DFT results

β-KBiS2 by DFT-PBE → E_f -0.81 eV/atom
monoclinic C2 N2 O2 Sr1 (space group P2_1/c) by r²SCAN+rVV10 → density 3.49 g/cm^3, decomposition energy (negative if stable) 77 meV per atom, atomisation energy per atom 6.00 eV/atom
cubic Cu1 Sb2 (space group Pa-3) by DFT-r2SCAN → E_f 0.10 eV/atom
Ti2PbC MAX phase by DFT-r2SCAN → calculated band gap 0.00 eV
hexagonal B1 I3 (space group P6_3/mmc) by HSE06+D3 → calculated band gap 2.70 eV
W2Mo2ReC5 (space group P-6m2) by DFT-PBE → G-modulus 270 GPa, E 655 GPa
GdTiO3 (space group Pnma) by r²SCAN+U → maximum magnetic moment on an individual atom 6.83 μ_B, saturation magnetization 1.18 T, energy gain of the FM state over the most stable alternative spin configuration -25 meV per magnetic atom; vs measured: saturation moment per atom 1.216 μB (single crystal, 5 K, vibrating-sample magnetometry at 9 T)
triclinic Bi1 O8 P1 Pb4 (space group P-1) by HSE06+D3 → cell volume per atom 16.3 Å^3/atom; vs measured: volume 16.56 Å³/atom (diffraction)
CaTe2 (space group Pa-3) by DFT-r2SCAN → E_f -1.21 eV/atom
orthorhombic Ac1 Cs1 S4 Si1 (space group P2_12_12_1) by DFT-r2SCAN → r2SCAN-calculated ε_inf 4.08
KScSn2S6 (space group C2/m) by DFT-HSE06 → calculated smallest valence-to-conduction band separation at the same k-point 2.54 eV
rhombohedral Bi2 Hf3 S12 Sc2 (space group R3) by r²SCAN+rVV10 → E_f -1.49 eV/atom
tetragonal Al1 Mn3 Ni4 (space group P4/mmm) by DFT-r2SCAN → density 7.24 g/cm^3, decomposition energy (negative if stable) 15 meV per atom, atomisation energy per atom 4.37 eV/atom, DOS at E_F 0.39 per eV per atom
orthorhombic Cl3 Fe1 (space group Imm2) by r²SCAN+U+rVV10 → maximum magnetic moment on an individual atom 3.82 μ_B, saturation magnetization 0.00 T, energy gain of the FM state over the most stable alternative spin configuration -45 meV per magnetic atom; vs measured: Cl3 Fe1 (R-3): ordered moment 4.3 μB (for Fe, 4.2 K, neutron diffraction)
tetragonal Mn2 Na1 O1 P1 (space group P4mm) by DFT-r2SCAN → magnetic moment per atom 0.00 μB/atom
Cs5I4Br (space group Cmmm) by DFT-HSE06 → calculated band gap 4.62 eV
hexagonal Cr1 Rh6 V1 (space group P-6m2) by DFT-r2SCAN → cell volume per atom 13.4 Å^3/atom
monoclinic Ca1 F5 Ni1 (space group C2/c) by r²SCAN+U → E_f -2.89 eV/atom
hexagonal Pb1 Pt2 Y1 (space group P6_3/mmc), compare: mixture by DFT (LDA) → V_0 (LDA) 20.07 Å^3/atom, formation energy in the local density approximation -0.793 eV/atom
orthorhombic As4 Cu1 Fe3 K2 (space group Ima2) by r²SCAN+rVV10 → E_f -0.35 eV/atom
cubic Cu3 Mo4 O12 (space group Im-3) by DFT-PBEsol → magnetic moment per atom 0.00 μB/atom
Mn3Si (space group Pm-3n), no spin by DFT-PBE → density 7.34 g/cm^3, atomisation energy per atom 4.28 eV/atom, DOS at E_F 1.82 per eV per atom; vs measured: Mn3Si (cubic, Fm-3m): density 6.6 g/cm³
tetragonal Eu1 Ir1 Sb1 Zn2 (space group I4mm) by DFT-r2SCAN → K_0 77 GPa
tetragonal Au1 O1 Rb1 (space group I4/mmm) by DFT-r2SCAN → K_0 31 GPa
full-Heusler Ba2AuSb by DFT-r2SCAN → calculated band gap 0.91 eV
monoclinic Ag1 Au2 Bi2 K3 (space group Pm) by r²SCAN+rVV10 → K_0 18 GPa
AlTiO3 (space group R32) by DFT-PBE → magnetic moment per atom 0.00 μB/atom
cubic Ga4 Ge3 Ni3 (space group Im-3m) by DFT-r2SCAN → K_0 114 GPa
RuC3O4Br2 (space group Cm) by r²SCAN+rVV10 → cell volume per atom 18.8 Å^3/atom
orthorhombic Bi1 Hf1 K1 S4 (space group Pmm2) by DFT-r2SCAN → cell volume per atom 29.1 Å^3/atom
hexagonal Au1 Lu2 (space group P-62m), spin-unpolarized by DFT-r2SCAN → E_f -0.65 eV/atom
rhombohedral F1 Se1 Tl3 (space group R3c) by vdW-DF-cx → density 8.60 g/cm^3